Simulation summary

We ran r²SCAN on Nb2CoIr3 (C2/m) and found that its D(E) averaged from about 0.4 eV below to about 0.4 eV above E_F is 1.037 states/eV per atom, its spin polarisation in the vicinity of the Fermi level is -9.30 % and its largest on-site spin moment is 1.651 Bohr magnetons.
When ordered Sc2Hf0.5Ti0.5Ir3 (No. 12) (+0.5% biaxial strain in the (100) plane) is calculated with r²SCAN, the D(E) averaged from about 0.4 eV below to about 0.4 eV above E_F is 0.433 states/eV per atom, the energy difference ΔE with respect to the unstrained lattice is 0.772 meV per atom and the mean in-plane stress (negative in compression) is 1.628 GPa.
When CaYIrRh3 (No. 160) is calculated with WC, the D(E) averaged from about 0.4 eV below to about 0.4 eV above E_F is 0.844 states/eV per atom.
When HfPtGa (P-6m2) is calculated with PBEsol, the D(E) averaged from about 0.4 eV below to about 0.4 eV above E_F is 0.574 states/eV per atom, the Voigt–Reuss–Hill shear modulus is 74.83 GPa, the E_VRH is 195.8 GPa, the elastic stiffness c11 is 329.8 GPa, the elastic stiffness c12 is 151.6 GPa and the elastic stiffness c13 is 117.3 GPa.
We ran r²SCAN+SOC on VW (No. 221) (1 + 1 superlattice) and found that its D(E) averaged from about 0.4 eV below to about 0.4 eV above E_F is 0.882 states/eV per atom, its direction-averaged Drude plasma frequency is 7.556 eV and its product of resistivity and electron mean free path, averaged over directions is 5.959 10⁻¹⁶ Ω m².
We ran HSE06 on ordered Hf0.5Zr0.5RuSb (No. 115) and found that its D(E) averaged from about 0.4 eV below to about 0.4 eV above E_F is 0.907 states/eV per atom, its maximum phonon frequency at Γ (simulation cell) is 206.1 cm^-1 and its enthalpy of mixing ΔH_mix from the F-43m end members HfRuSb and ZrRuSb is -0.663 meV per atom.
We ran LDA on ordered Hf0.25Zr0.75S0.5SeTe0.5 (No. 8) and found that its D(E) averaged from about 0.4 eV below to about 0.4 eV above E_F is 0.180 states/eV per atom.
We ran PBEsol on ordered Sn0.4Si0.1Ge0.5 (No. 160) and found that its D(E) averaged from about 0.4 eV below to about 0.4 eV above E_F is 0.094 states/eV per atom, its maximum phonon frequency at Γ (simulation cell) is 360.8 cm^-1 and its enthalpy of mixing ΔH_mix from the R3m end members Sn2Si3 and Sn2Ge3 is 3.049 meV per atom.
When Fe4GaZn (P-1) is calculated with LDA, the D(E) averaged from about 0.4 eV below to about 0.4 eV above E_F is 0.502 states/eV per atom, the spin polarisation in the vicinity of the Fermi level is -7.63 % and the largest on-site spin moment is 2.344 Bohr magnetons.
When ordered Sr0.5Ca0.5LaPt4 (No. 12) is calculated with SG4, the D(E) averaged from about 0.4 eV below to about 0.4 eV above E_F is 0.649 states/eV per atom and the enthalpy of mixing ΔH_mix from the Immm end members CaLaPt4 and SrLaPt4 is 2.796 meV per atom.
We ran mBEEF on TaPt2S3Te2Se (No. 8) and found that its D(E) averaged from about 0.4 eV below to about 0.4 eV above E_F is 0.381 states/eV per atom.
When 1T-WS2 (P-3m1) is calculated with rVV10, the D(E) averaged from about 0.4 eV below to about 0.4 eV above E_F is 0.455 states/eV per atom and the maximum phonon frequency at Γ (simulation cell) is 366.4 cm^-1.
When Ge3Sc2SeTe5 (No. 160) is calculated with rVV10, the D(E) averaged from about 0.4 eV below to about 0.4 eV above E_F is 0.250 states/eV per atom, the Voigt–Reuss–Hill shear modulus is 19.00 GPa, the E_VRH is 47.55 GPa, the elastic stiffness c11 is 72.32 GPa, the elastic stiffness c12 is 22.44 GPa and the elastic stiffness c13 is 18.60 GPa.
When La2Pt2Cd (No. 12) is calculated with SG4, the D(E) averaged from about 0.4 eV below to about 0.4 eV above E_F is 0.644 states/eV per atom.
When Ni6Ga4AlIn (No. 139) is calculated with PBEsol, the D(E) averaged from about 0.4 eV below to about 0.4 eV above E_F is 0.439 states/eV per atom, the Voigt–Reuss–Hill shear modulus is 58.25 GPa, the E_VRH is 156.6 GPa, the maximum phonon frequency at Γ (simulation cell) is 267.4 cm^-1, the enthalpy of mixing ΔH_mix from the P4/mmm end members Ni3Ga2Al and Ni3Ga2In is 22.67 meV per atom and the Hill-averaged Poisson ratio is 0.344.
When As2SSe2 (Immm) is calculated with rMGGAC, the D(E) averaged from about 0.4 eV below to about 0.4 eV above E_F is 0.282 states/eV per atom.
We ran r²SCAN+rVV10 on ordered Zr0.25Ti0.75Te2 (No. 166) (remark: doubtful) and found that its D(E) averaged from about 0.4 eV below to about 0.4 eV above E_F is 0.386 states/eV per atom.
We ran rVV10 on TaW3Se7Te (No. 156) and found that its D(E) averaged from about 0.4 eV below to about 0.4 eV above E_F is 0.272 states/eV per atom, its Voigt–Reuss–Hill shear modulus is 30.74 GPa, its E_VRH is 76.47 GPa, its elastic stiffness c11 is 160.2 GPa, its elastic stiffness c12 is 39.64 GPa and its elastic stiffness c13 is 13.43 GPa.
We ran HSE06 on Ca4Rh2NiPdZn2 (No. 8) and found that its D(E) averaged from about 0.4 eV below to about 0.4 eV above E_F is 0.324 states/eV per atom and its enthalpy of mixing ΔH_mix from the Imm2 end members Ca2RhPdZn and Ca2RhNiZn is 3.249 meV per atom.
We ran LDA on ordered Sn0.2Ge0.8 (No. 12) and found that its D(E) averaged from about 0.4 eV below to about 0.4 eV above E_F is 0.074 states/eV per atom.
We ran r²SCAN+rVV10 on Ti8Fe2ZnCd (I4/mmm) (-0.75% uniaxial strain along [001]) and found that its D(E) averaged from about 0.4 eV below to about 0.4 eV above E_F is 0.696 states/eV per atom, its energy difference ΔE with respect to the unstrained lattice is 0.251 meV per atom and its uniaxial stress (tension positive) is -0.779 GPa.
When Ir6Cu3MgZn2 (No. 35) is calculated with SOGGA, the D(E) averaged from about 0.4 eV below to about 0.4 eV above E_F is 0.708 states/eV per atom and the enthalpy of mixing ΔH_mix from the P4mm end members Ir2CuZn and Ir2CuMg is -6.922 meV per atom.
When ordered Hf0.5Zr0.5B2 (No. 51) (2 + 2 superlattice) is calculated with PBEsol, the D(E) averaged from about 0.4 eV below to about 0.4 eV above E_F is 0.096 states/eV per atom, the Voigt–Reuss–Hill shear modulus is 250.7 GPa, the E_VRH is 567.0 GPa, the Hill-averaged Poisson ratio is 0.131, the v_L (polycrystal) is 8.217 km s⁻¹ and the speed of sound (shear waves, polycrystal) is 5.354 km s⁻¹. Measurements on Hf0.5Zr0.5B2 (alloy, P6/mmm) find a Young's modulus of 528.2 GPa (98% dense, micro-indentation).
When Co4Ni (No. 87) is calculated with HSE06 (remark: doubtful: the cell isn't fully relaxed), the D(E) averaged from about 0.4 eV below to about 0.4 eV above E_F is 0.400 states/eV per atom, the spin polarisation in the vicinity of the Fermi level is -48.59 % and the largest on-site spin moment is 2.072 Bohr magnetons.